Simulation summary

Compound  Symmetry  Case  Method  Remark  top zone-centre optical mode [cm-1]  observed
fluorite-type Al2Cu  Fm-3m  -  PET-OMAD-S (machine-learned potential)  without LO-TO splitting  282  -
Si-XII  -  -1% (0001) biaxial strain  DFT (PBEsol)  without LO-TO splitting  494  unstrained Si (diamond cubic, Fd-3m): highest zone-centre phonon = 520 cm⁻¹ (single crystal, micro-Raman)